In the lab, GaP (F-43m) shows a volume of 20.24 Å³/atom (diffraction). At the PBE+D3 level, cubic gallium(III) phosphide shows a volume of 21 A^3/atom. At the SevenNet-0 (machine-learned potential) level, ordered TaW₀.₅Mo₀.₅ (space group Immm, No. 71) shows a volume of 17 A^3/atom. At the DFT-r2SCAN level, Pd₄Ni₂Sn₃ (space group Amm2, No. 38) shows a volume of 16 A^3/atom. At the PBE+D3(BJ) level, Sn7C (space group P-43m) shows a volume of 30 A^3/atom.